DFT results

Compound; Symmetry; System; observed; Functional; Remark; Result
CSV2 (11-20); #166; film thickness 9.1 Å; -; r²SCAN; -; work function 4.3 eV
SrZn2F6; C2/m; -; -; N12; -; electron effective mass 0.59 electron masses
As2Ca2Cd; #36; -; volume = 25.44 Å³/atom (296 K, diffraction); HSE; -; volume 26 Å³ per atom
ZrMoN; P4/nmm; (100) surface, 6.4 Å film; -; GGA-PBEsol; -; surface energy 3.2 J/m²
4H-silver monoiodide; -; 2D sheet, 4L; -; rVV10; -; cleavage energy 0.3 J/m²
CsSe4TlY2; #187; -; -; GGA-PBEsol; -; "elastic constant C13 26.61 GPa; elastic constant C33 78.11 GPa; elastic constant C44 24.63 GPa; Poisson's ratio (Hill average) 0.263; longitudinal speed of sound in a polycrystal 3.520 km/s; transverse speed of sound in a polycrystal 1.996 km/s"
Al8Ti (100); #139; film thickness 8.6 Å; -; LDA; doubtful; density of states within about 0.2 eV of the Fermi level 0.649 states/eV per atom
Hf2TaIr; P4/mmm; Ni substituting for Ir, 1 in 8; -; MS-B86bl; -; density of states within about 0.4 eV of the Fermi level 0.844 states/eV per atom